formula, symmetry, case, expt., theory, remark, cell volume per atom [Å³/atom]
silver gold nitride AgAu2N, "P4/mmm, No. 123", -0.5% biaxial strain in the (001) plane, -, DFT (PBEsol), -, 18.8
simple cubic arsenic, -, -, As (R-3m): volume = 21.53 Å³/atom (diffraction), DFT (r2SCAN), -, 19.8
chromium molybdenum boride CrMoB8, "C2/m, No. 12", +2% biaxial strain in the (010) plane, -, PET-OMat-S (machine-learned potential), -, 8.3
iron thiophosphate, "C2/m, No. 12", -1.2% biaxial strain in the (001) plane, unstrained FePS3 (C2/m): volume = 19.57 Å³/atom (diffraction), DFT (LDA), not the ground state, 15.6
Ag5CuSn2, Pmm2, +1% uniaxial strain along [010], -, DFT (r2SCAN), -, 18.1
niobium phosphide Nb3P, "I-42m, No. 121", at 10 GPa, -, DFT (PBEsol), -, 15.4
rubidium niobium selenide Rb3NbSe4, "I-42m, No. 121", -, -, PET-OMat-S (machine-learned potential), -, 46.9
W-Ag compound W4Ag3, "Fmm2, No. 42", -1.5% uniaxial strain along [001], -, EAM (force field), -, 16.7
zirconium(III) nitride, "P63/mmc, No. 194", -3% uniaxial strain along [1-100], unstrained ZrN (Fm-3m): volume = 11.99 Å³/atom (diffraction), DFT (r2SCAN), -, 11.9
L10 NiFe, P4/mmm, at 10 GPa, NiFe (P4/mmm) at ambient pressure: volume = 11.49 Å³/atom (diffraction), EAM (force field), -, 10.0
Co-Ni-Al compound CoNiAl2, "Cmmm, No. 65", +1% biaxial strain in the (001) plane, -, MEAM (force field), doubtful: it relaxed to a cell whose proportions differ from the given one's by over 8%, 12.0
barium magnesium iron arsenide Ba4Mg3Fe2As6, "Cmcm, No. 63", -, -, DFT (PBE), -, 26.4
quartz (silicon(IV) oxide), "P3221, No. 154", -1% biaxial strain in the (0001) plane, unstrained SiO2 (P3121): volume = 12.56 Å³/atom (diffraction), DFT (PBE), -, 13.2
Mg-La-Mn-Al compound Mg2LaMnAl2, "Cmcm, No. 63", -, -, DFT (PBE), -, 22.0
Al7N2P3As2, "Cm, No. 8", -, -, DFT (PBEsol), -, 17.5
tungsten titanium vanadium carbide WTi2V2C5, "R3m, No. 160", +1.6% biaxial strain in the (0001) plane, -, DFT (PBE), -, 10.0
hafnium zirconium titanium sulfide Hf2ZrTiS8, "P-42m, No. 111", at 5 GPa, -, DFT (LDA), -, 18.2
HgTe, F-43m, at 4 GPa, HgTe (F-43m) at ambient pressure: volume = 33.50 Å³/atom (diffraction), Stillinger-Weber (force field), -, 31.0
Ga3AlPAs3, "Cm, No. 8", +1.6% biaxial strain in the (010) plane, -, SevenNet-l3i5+D3(BJ) (machine-learned potential), -, 22.5
Mg-Zn-Ga compound Mg14ZnGa, "Amm2, No. 38", -, -, DFT (PBE), -, 21.8
NiAs-type PtSb, "P63/mmc, No. 194", -, volume = 20.20 Å³/atom (diffraction), PET-OMAD-S (machine-learned potential), -, 20.6
yttrium scandium aluminum nitride YSc4Al2N7, "I4mm, No. 107", -2.4% biaxial strain in the (100) plane, -, DFT (r2SCAN), -, 10.9
In2NP, "P-6m2, No. 187", -, -, DFT (LDA), -, 20.1
anatase TiO2, I41/amd, -1.6% biaxial strain in the (100) plane, unstrained TiO2 (I41/amd): volume = 11.36 Å³/atom (diffraction), DFT (PBE), -, 11.5